DFT results

When tetragonal Ba16Zr7VO32 (P4/mmm) is calculated with harmonic phonons (r²SCAN, with PBEsol+U's Born charges), the r2SCAN frequency of the lowest optical mode at Γ (negative values denote imaginary frequencies) is 49 cm⁻¹, the ω_max(Γ) (r2SCAN, no LO-TO splitting) is 791 cm⁻¹, the lowest phonon frequency at cell-doubling wave vectors from r2SCAN (negative values denote imaginary modes) is 32 cm⁻¹, the largest-magnitude imaginary frequency in the r2SCAN phonon spectrum (shown as negative, 0 if none) is 0 cm⁻¹, the ω_max (r2SCAN) is 791 cm⁻¹ and the ⟨ωph⟩ (r2SCAN) is 255 cm⁻¹.

We ran r²SCAN on cubic Pd3InC (Pm-3m) and found that its net magnetic moment μ is 0.00 μB/atom.

When orthorhombic Pd3In2As (Cmcm) is calculated with r²SCAN, the mean atomic volume is 18.8 A^3/atom.

We ran the study of a defect (r²SCAN+rVV10, against HSE06's band edges) on Sb on Se's site in Ag2In2Se3S (C2) and found that its E_f(defect) at EF = (EV + EC)/2 for the most favorable chemical potentials is 1.55 eV.

We ran r²SCAN+rVV10 on orthorhombic NbNiSi (Pnma) and found that its mean formation energy of a set of vacancies is 2.19 eV.

In experiments on MnV2TeO7 (P-1), the volume is 13.02 Å³/atom (295 K, diffraction). When MnV2TeO7 (P-1) is calculated with r²SCAN, the mean atomic volume is 13.0 A^3/atom.

We ran r²SCAN on CaC2-type BaO2 and found that its Eb (hydrogenic donor) is 82.5 meV, its donor Bohr radius is 6.63 Å and its static dielectric constant for point-charge screening is 14.0.

When orthorhombic ThTaB4 (Cmmm) (nonmagnetic calculation) is calculated with r²SCAN+rVV10, the mean atomic volume is 11.7 A^3/atom.

We ran HSE on tetragonal CuMg2AlSe4 (I-42m) and found that its calculated band gap is 2.72 eV.

We ran r²SCAN on the (101) surface of MoZn3 (I4/mmm) and found that its r²SCAN adsorption energy E_ads of molecularly adsorbed H2O is -0.56 eV.

We ran band alignment in G0W0 (on r²SCAN's bands) on the trigonal HfSeS (0001) surface (P3m1) and found that its G₀W₀ ionization energy (IE) of the lowest-energy facet is 6.82 eV and its depth of the G0W0 quasiparticle conduction band edge below the vacuum level is 5.00 eV.

When stannite-type CuZn2InS4 is calculated with r²SCAN, the G is 31 GPa and the modulus of elasticity is 83 GPa.

When the tetragonal KMgAs (001) surface (P4/nmm) is calculated with r²SCAN+rVV10, the EA (semi-local DFT) is 0.31 eV and the semi-local DFT ionization potential (IP) is 2.14 eV.

When vanadium at the germanium position in monoclinic PdGeS3 (C2/m) is calculated with r²SCAN+rVV10, against HSE06's band edges, the donor transition level below the conduction band minimum is 1.76 eV, the acceptor ionization energy ΔEA from the valence band edge is 1.63 eV and the distance of the deepest charge transition level from the closer band edge is 0.60 eV.

We ran the study of doping limits (r²SCAN+rVV10, against HSE06's band edges) on monoclinic SbSe2 (C2/m) and found that its n-type doping limit (E_CBM − EF) is 0.51 eV, its VBM-referenced Fermi energy at the hole-doping limit is -0.38 eV and its higher of the two doping limits, each measured into the gap from its band edge is 0.51 eV.

We ran r²SCAN on orthorhombic LaTaO4 (Pbcm) and found that its net magnetic moment μ is 0.00 μB/atom.

When the orthorhombic GaSeCl (010) surface (Pnnm) is calculated with r²SCAN+rVV10, the IP is 7.62 eV.

When Ba3Mo2O8 (C2) is calculated with r²SCAN+U, the G is 25 GPa and the modulus of elasticity is 65 GPa.

When monoclinic FeGaO4 (P21/c) is calculated with r²SCAN, the maximum on-site magnetic moment is 2.26 μ_B, the magnetic polarization J is 0.00 T and the ferromagnetic stabilization energy relative to the lowest competing magnetic order is -18 meV per magnetic atom.

When Ti2GeO6 (Ibam) is calculated with HSE, the calculated band gap is 5.75 eV.

When monoclinic ZnAl2Se2S2 (C2) is calculated with r²SCAN, the bulk elastic modulus is 48 GPa.

When Mg3Pd (P63/mmc) is calculated with r²SCAN, the E_f is -0.40 eV per atom.

We ran r²SCAN on cubic FeBe3 (Pm-3m) and found that its net magnetic moment μ is 0.43 μB/atom.

We ran r²SCAN on the rhombohedral Hf2Mn3Ni (12-32) surface (R-3m) and found that its surface formation energy is 2.20 J m-2.

We ran r²SCAN+rVV10 on monoclinic Ga3AsTeSe2 (Cm) and found that its G is 28 GPa and its modulus of elasticity is 70 GPa.

We ran HSE06+D3 on monoclinic AgCdInS3 (Cc) and found that its net magnetic moment μ is 0.00 μB/atom.

When CuPt-ordered Ga0.5Al0.5As (R3m) is calculated with HSE06 with spin-orbit coupling where it matters, averaged at 300 K, over all directions, the average hole effective mass (HSE06) is 0.47 m₀.

We ran r²SCAN on the (110) surface of Ta5Sb4 (I4/m) and found that its work function is 4.04 eV.

Measurements on Ta0.5Hf0.5C (alloy, rock salt, Fm-3m) find a density of 13.6 g/cm³ (X-ray diffraction). When HfTaC2 (R-3m) is calculated with r²SCAN, the theoretical density is 13.58 g cm⁻³, the energy relative to competing phases is -15 meV/atom, the cohesive energy is 8.32 eV per atom and the density of states at the Fermi level is 0.27 per eV per atom.

When orthorhombic Sc3TeS (Pnma) is calculated with r²SCAN, the elongation of the Wulff polyhedron is 1.27, the equilibrium morphology flatness is 1.02, the relative area of the most exposed facet family in the Wulff construction is 52 %, the weighted surface energy of the Wulff shape is 0.844 J m-2, the 5 nm particle formation energy is -1.231 eV per atom and the particle sphericity from the Wulff construction is 0.90.

We ran r²SCAN on Zr6As2O (C2/m) and found that its E_f is -1.33 eV per atom.

We ran RPBE on the (112) surface of BaSm2FeS5 (I4/mcm) (remark: on (112), C next to Fe, O to Fe and Sm) and found that its RPBE activation energy for CO2 dissociation from the gas phase is 1.181 eV, its ETS for CO2 dissociation in RPBE is 1.18 eV and its RPBE dissociative adsorption energy of CO2 (adjacent fragments) is 0.83 eV.